Simulation summary

* TaVO5 (space group Pmn21), (100)-oriented surface, 3.8 Å film: GGA-PBE E_vac − E_VBM 6.9 eV
* W2Mo5 (space group C2/m), Cr substituting for Mo (site 3 of 3), 1 in 20: GGA-PBE electronic density of states near the Fermi level (within about 0.4 eV) 0.612 states/eV per atom
* TaWN2 (space group Pmn21), (100) surface, 9.2 Å film: GGA-PBEsol electronic density of states near the Fermi level (within about 0.2 eV) 0.397 states/eV per atom
* ordered Ta0.5Nb0.5S2 (space group Cm), freestanding sheet, 1 layer: PW91 work function φ 6.1 eV
* Ca3BN3 (space group P4/mmm), (110)-oriented surface, 5.1 Å film: revPBE E_vac − E_VBM 2.4 eV
* KLuS2 (space group R-3m): GGA-PBE unit-cell edge length a 3.976 Å, c 22.07 Å; vs measured: a = 3.947 Å
* InAl4P2As3 (space group R3m), neutral P vacancy (next to 4 Al), 30-atom cell: GGA-PBE computed energy separation between the highest filled and lowest empty states 0.000 eV
* ordered Ti3Al0.25In0.75N (space group Im-3m), C(N), 12.5% C: GGA-PBE unit-cell edge length a 8.377 Å, average distance from the dopant site to its 6 nearest neighbors 2.108 Å, change in average atomic volume 0.388 %
* CuZnS2 (space group Pmc21), (010)-oriented surface, 19.5 Å film: GGA-PBE computed band-gap energy 0.0 eV
* GeBi2Te4, freestanding sheet, under +1% of biaxial strain in its plane: GGA-PBEsol unit-cell edge length a 4.336 Å, separation of the outermost nuclei along the surface normal 10.82 Å
* ordered GaAl0.5In0.5O3 (space group Cm): PBEsol+D3(BJ) CBM effective mass 0.25 mₑ
* hexagonal graphite (C), H(i) (q = 0), 48-atom cell: TPSS (remark: doubtful: the moment doesn't fit the electron count, so bands are partly filled on this k-mesh) M_tot per cell 0.611 Bohr magnetons, largest atomic spin magnetic moment 0.069 Bohr magnetons
* Ti2SiGe3 (space group C2), (100) surface, 4.3 Å film: rev-vdW-DF2 electronic density of states near the Fermi level (within about 0.2 eV) 0.786 states/eV per atom
* TlVO3 (space group Pbcm), (010)-oriented surface, 11.0 Å film: GGA-PBEsol E_vac − E_CBM 4.1 eV
* CaMn2Ge2 (space group I4/mmm), (100)-oriented surface, 7.9 Å film: GGA-PBEsol electronic density of states near the Fermi level (within about 0.2 eV) 0.575 states/eV per atom, spin polarization near the Fermi level -31.33 %, largest atomic spin magnetic moment 2.815 Bohr magnetons
* β-InSe: PBE+D3(BJ) mean atomic volume 30 A^3/atom